Calculated properties

ScNiBi [F-43m], on the lattice of ScNiSb | DFT-PBE | maximum local spin moment 0.000 μB
tetragonal MgNi2F8 (magnesium nickel fluoride) [I422] | DFT (r2SCAN) | maximum local spin moment 0.990 μB
rhombohedral Na4CrPtF12 (sodium chromium platinum fluoride) [R-3m] | DFT (r2SCAN) | maximum local spin moment 1.687 μB
monoclinic EuSrO2 (europium strontium oxide) [P2/m], +3.6% uniaxial strain along [001] | HSEsol | maximum local spin moment 6.766 μB
rhombohedral chromic oxide (Cr2O3) [R-3c], at 10 GPa | DFT-PBE | maximum local spin moment 2.565 μB; vs measured: Cr2O3 (R-3c) at ambient pressure: ordered moment = 2.76 μB (for Cr, extrapolated to 0 K)
monoclinic chromium dibromide (CrBr2) [C2/m], at 6 GPa | rVV10 (remark: not the ground state) | maximum local spin moment 3.450 μB
orthorhombic LiFeZr2O6 (lithium iron zirconium oxide) [Amm2] | DFT-PBEsol (remark: not the ground state) | maximum local spin moment 3.521 μB
monoclinic potassium chromite (KCrO2) [C2/m] | SCAN | maximum local spin moment 2.802 μB
SnGeRhVTe6, 2D sheet, +2.4% biaxial strain in its plane | PBEsol+U | maximum local spin moment 2.153 μB
cubic W2Co9Ni12B6 (tungsten cobalt nickel boride) [Fm-3m] | DFT-PBE | maximum local spin moment 1.800 μB
PdMnO3 [Pmma] | PBE+U | maximum local spin moment 4.480 μB
MnSb2F12, sheet, +0.75% uniaxial strain in its plane, at right angles to a shortest lattice vector | DFT-PBEsol | maximum local spin moment 4.140 μB | energy difference ΔE with respect to the unstrained lattice 0.081 meV per atom | uniaxial stress (tension positive) 0.203 N/m
monoclinic manganese thiophosphate (MnPS3) [C2/m], +2.25% uniaxial strain along [010], other dimensions held | DFT (LDA) | maximum local spin moment 4.355 μB; vs measured: unstrained MnPS3 (monoclinic layered, antiferromagnetic, C2/m): ordered moment = 4.43 μB (for Mn, neutron powder diffraction)
tetragonal VPbO3, +1.6% biaxial strain in the (110) plane | hybrid DFT (HSE06) | maximum local spin moment 1.015 μB
triclinic V4Al6O15 (vanadium aluminum oxide) [P1] | DFT (r2SCAN) | maximum local spin moment 1.830 μB
orthorhombic lithium manganese dioxide (LiMnO2) [Fddd], -0.75% biaxial strain in the (001) plane | RPBE | maximum local spin moment 3.379 μB; vs measured: unstrained LiMnO2 (Pmmn): ordered moment = 3.69 μB (for Mn, 11 K, neutron powder diffraction)